DFT results

[r2SCAN meta-GGA] Fe₃O₃S₂Sr₂ (space group Pbam): calculated direct gap E_g^dir = 0.81 eV
[r2SCAN meta-GGA] C₉Lu₅Mn₆ (space group I4̄3m): ΔE_f = -0.3 eV/atom
[HSE06 hybrid DFT] Ba₂O₄Tc (space group C2/m): calculated band gap E_g = 1.9 eV
[r²SCAN+U+rVV10] molybdenum trichloride (space group Pnna): ΔE_f = -1.3 eV/atom; vs measured: MoCl3 (phase not stated): formation enthalpy -92.5 kcal/mol (298 K)
[r2SCAN meta-GGA] Li3GdSb2 (space group P-3m1): incompressibility = 46 GPa
[r2SCAN meta-GGA] CaFMnP (space group P4/nmm): largest site-resolved magnetic moment = 3.61 Bohr magnetons, J_s = 0.00 T, energy of the lowest non-ferromagnetic order relative to the ferromagnetic state = -544 meV per magnetic atom
[r2SCAN meta-GGA] CNNb₂ (space group I4̄2m): ΔE_f = -0.9 eV/atom
[r²SCAN+rVV10] Cl₃TlV (space group P6₃/mmc): volume = 24 Å³/atom
[r2SCAN meta-GGA] Li₅NbNi₂O₈ (space group P2/c): volume = 9 Å³/atom
[r2SCAN meta-GGA] Al₄Ga₂O₉ (space group P3̄c1): ΔE_f = -2.9 eV/atom
[r²SCAN+rVV10] potassium hexafluoroyttrate (space group Fm3̄m): volume = 20 Å³/atom
[DFT (PBEsol)] OsGe4P4 (space group P1), compare: mixture: V_PBEsol = 17.98 Å³/atom, PBEsol formation energy = -0.210 eV/atom
[r²SCAN+rVV10] C₂F₂Gd₄O (space group P3̄m1): ΔE_f = -2.2 eV/atom
[r2SCAN meta-GGA] Be₂GdIr₂ (space group I4/mmm): net spin moment = 0.0 Bohr magnetons per atom
[r²SCAN+U] Fr2CdNiF6 (space group R-3m): volumetric mass density = 6.87 g/cm^3, decomposition energy (negative if stable) = 1 meV/atom
[r²SCAN+U] Br₆CoZr (space group P3̄1c): volume = 31 Å³/atom
[DFT (PBE)] cubic Laves phase Cr₂Hf: incompressibility = 191 GPa
[r2SCAN meta-GGA] Rb2SrWO5 (space group Cmcm): volumetric mass density = 5.38 g/cm^3, crystal binding energy relative to isolated atoms = 5.28 eV/atom
[r²SCAN+rVV10] PbOsCl6 (space group R-3): net spin moment = 0.0 Bohr magnetons per atom
[HSE06 hybrid DFT] Co₂Cs₃O₅ (space group P2₁/m): HSE06 band gap = 2.59 eV
[r2SCAN meta-GGA] O₄UW (space group P2/c): volume = 13 Å³/atom
[HSEsol] AgBS₂ (space group P4̄m2): net spin moment = 0.0 Bohr magnetons per atom
[r2SCAN meta-GGA] AuCaSi (space group P6̄m2): G-modulus = 27 GPa, Young modulus = 69 GPa
[r²SCAN+rVV10] SrNi3O6 (space group R3): volumetric mass density = 5.85 g/cm^3, decomposition energy (negative if stable) = 134 meV/atom, crystal binding energy relative to isolated atoms = 4.81 eV/atom
[r2SCAN meta-GGA] FO₂Pa (space group Fm3̄m): volume = 10 Å³/atom
[DFT (PBE)] Co₄LaMn₃O₁₂ (space group Im3̄): largest site-resolved magnetic moment = 3.12 Bohr magnetons, J_s = 0.00 T, energy of the lowest non-ferromagnetic order relative to the ferromagnetic state = -41 meV per magnetic atom
[DFT (PBE)] lithium tetrafluoroborate (space group P3₁21): ΔE_f = -3.0 eV/atom; vs measured: formation enthalpy -1839 kJ/mol, or -3.176 eV/atom (298 K, reaction calorimetry)
[HSEsol] BaSe₄Y₂ (space group P2/m): calculated direct gap E_g^dir = 1.86 eV, volumetric mass density = 4.76 g/cm^3, decomposition energy (negative if stable) = 56 meV/atom; vs measured: BaSe4Y2 (CaFe2O4 type, Pnma): density 5.23 g/cm³ (pycnometric)
[r²SCAN+D4] Bi4Te3Se3 (space group R3m): volume = 32 Å³/atom
[r²SCAN+U] Br₂IW (space group Cmcm): ΔE_f = -0.5 eV/atom
[r²SCAN+rVV10] NaO₄Pt₂ (space group P1̄): ΔE_f = -0.8 eV/atom
[r2SCAN meta-GGA] SbSeTeTl (space group P2₁/c): volume = 32 Å³/atom